Computed values

- orthorhombic AlAsInSb (space group P222₁, #17): LC-ωPBE+SOC calculated band gap 4.9 eV
- InSeO3F (space group P21/m): mBEEF (remark: doubtful: it includes the strain energy of another functional's geometry) formation enthalpy -1.6 eV atom⁻¹
- monoclinic Cd₂Li₂Na₂SSe₃ (space group C2, #5): PBEsol formation enthalpy -0.9 eV atom⁻¹
- tetragonal InMgPt₂ (space group I4/mmm, #139): optB88-vdW B0 145 GPa
- monoclinic AgAl₄Au₄Sr₂Zn (space group C2/m, #12): PBEsol formation enthalpy -0.5 eV atom⁻¹
- triclinic Ga₃S₂SeTe₃Tl₃ (space group P1, #1), at 2 gigapascals: LDA volume per atom 24 Å3/atom
- cubic Pt₃V (space group Pm3̄m, #221), -1.5% uniaxial strain parallel to [001]: GAM volume per atom 15 Å3/atom [experiment: unstrained Pt3V (Pm-3m): volume 14.59 Å³/atom (diffraction)]
- Ba4SSe3 (space group Pmmm): r²SCAN formation enthalpy -2.4 eV atom⁻¹
- cubic AgRhYZn (space group F4̄3m, #216): PBEsol+SOC (remark: doubtful: it includes the strain energy of another functional's geometry) formation enthalpy -0.3 eV atom⁻¹
- zinc blende tin monocarbide (space group F4̄3m, #216): HSE06 calculated band gap 1.6 eV
- tetragonal CdPPt₅ (space group P4/mmm, #123): OFR2 N(E) within ~0.2 eV of EF 0.427 states/eV per atom
- HfSiGe2O8 (space group P2/m): PBEsol ε(0) 17